DFT results

| Compound | Space group | Theory | Result | measured |
|---|---|---|---|---|
| PGO | P3 | PBE+D3 | ΔH_f -1.45 eV per atom | - |
| hcp elemental ruthenium | - | PBE | volume 13.8 Å^3/atom | volume = 13.55 Å³/atom (diffraction) |